GGA-PBEsol run on CdHgO2 in P4/nmm, No. 129, superlattice with a 4 + 4 repeat finished: cell volume per atom = 13.5 Å3/atom [expt.: CdHgO2 (C2/m): volume 15.04 Å³/atom (diffraction)]
r2SCAN+rVV10 run on Ni7Sn2Si2 in P3m1, No. 156, superlattice with a 2 + 2 repeat finished: average DOS within approximately ±0.4 eV of the Fermi level = 0.563 states/eV per atom
rev-vdW-DF2 run on GeBi2Te4, sheet, two layers, parallel, Te over Te finished: cell parameter a = 4.309 Å, mean distance to the closest neighbouring atom = 3.031 Å, z_max − z_min of the atomic positions = 26.54 Å, distance between the centres of the two layers = 15.22 Å
SevenNet-0 (machine-learned potential) run on NiTa2 in Fm-3m, No. 225 finished: cell volume per atom = 17.4 Å3/atom [expt.: NiTa2 (I4/mcm): volume 15.69 Å³/atom (diffraction)]
LDA run on Hf4CN in I-4m2 finished: cell volume per atom = 15.3 Å3/atom
GGA-PBEsol run on TaS2, ultrathin sheet, double layer, 180° relative rotation, S facing a hollow of the other layer finished: average DOS within approximately ±0.2 eV of the Fermi level = 0.736 states/eV per atom
PET-OMat-S (machine-learned potential) run on Ca2N in R-3m, No. 166 finished: ΔHf = -0.80 eV per atom
r²SCAN run on GaSb finished: cell volume per atom = 28.9 Å3/atom
PBE+D3(BJ) run on MoSe2, ultrathin sheet, double layer, 180° relative rotation, Se facing a hollow of the other layer finished: calculated energy band gap = 1.17 eV
GGA-PBE run on Zr2TaTiSi4 in Pm, No. 6, superlattice with a 1 + 1 repeat finished: ρ = 6.622 g/cm3, mean distance to the closest neighbouring atom = 2.550 Å, cell parameter a = 5.179 Å, lattice parameter b = 3.754 Å, c-axis lattice parameter = 6.754 Å, interaxial angle β in the conventional cell = 90.09 degrees
GGA-PBE run on CoNiAsP in P-3m1, 2 + 2 superlattice finished: ρ = 7.022 g/cm3, mean distance to the closest neighbouring atom = 2.344 Å, cell parameter a = 3.479 Å, c-axis lattice parameter = 10.08 Å, mean As–neighbor distance (6 nearest neighbors) = 2.407 Å, mean P–neighbor distance (6 nearest neighbors) = 2.339 Å
GGA-PBEsol run on hexagonal GaInO3 in P63/mmc finished: cell volume per atom = 11.6 Å3/atom [expt.: volume 11.42 Å³/atom (diffraction)]
r²SCAN run on Re6GaIr in P4/nmm, No. 129, superlattice with a 2 + 2 repeat finished: ΔHf = 0.07 eV per atom
GGA-PBE run on cubic BaTiO3 (remark: doubtful) finished: harmonic average of the effective mass of holes over crystal directions = 1.295 mₑ
PBE+D3(BJ) run on SbSI in Pnma, No. 62 finished: effective mass of electrons = 0.33 mₑ
MS2 run on GaS, ultrathin sheet, bilayer, parallel stacking, S over Ga finished: EA = 3.89 eV
GGA-PBEsol run on ScAg2Al in Fm-3m, No. 225 finished: ΔHf = -0.38 eV per atom
r2SCAN+D4 run on InGaS2, ultrathin sheet (remark: doubtful: it includes the strain energy of another functional's geometry) finished: ΔHf = -0.70 eV per atom
GGA-PBE run on ZnCdC2O6 in R-3, No. 148, superlattice with a 1 + 1 repeat finished: effective mass of electrons = 0.73 mₑ
GGA-PBEsol run on Au2Ni2Pd2InGe in P3m1, No. 156, superlattice with a 2 + 2 repeat finished: cell volume per atom = 15.2 Å3/atom
SevenNet-0 (machine-learned potential) run on Au2AlPbO4 in P-3m1, No. 164, superlattice with a 1 + 1 repeat finished: cell volume per atom = 14.3 Å3/atom
PBE+D3(BJ) run on In2Te3, ultrathin sheet finished: calculated energy band gap = 0.00 eV
revPBE+D3(BJ) run on InS, ultrathin sheet, parallel bilayer, S-on-S stacking finished: IP = 6.13 eV
GGA-PBE run on WZ GaAs finished: Voigt–Reuss–Hill shear modulus = 39.90 GPa, Hill Young's modulus EH = 98.12 GPa, C11 = 119.8 GPa, C12 = 37.86 GPa, C13 = 22.78 GPa, C33 = 137.9 GPa [expt.: GaAs (F-43m): Young's modulus 118 GPa; GaAs (phase not stated): shear modulus 46.6 GPa (isotropic average)]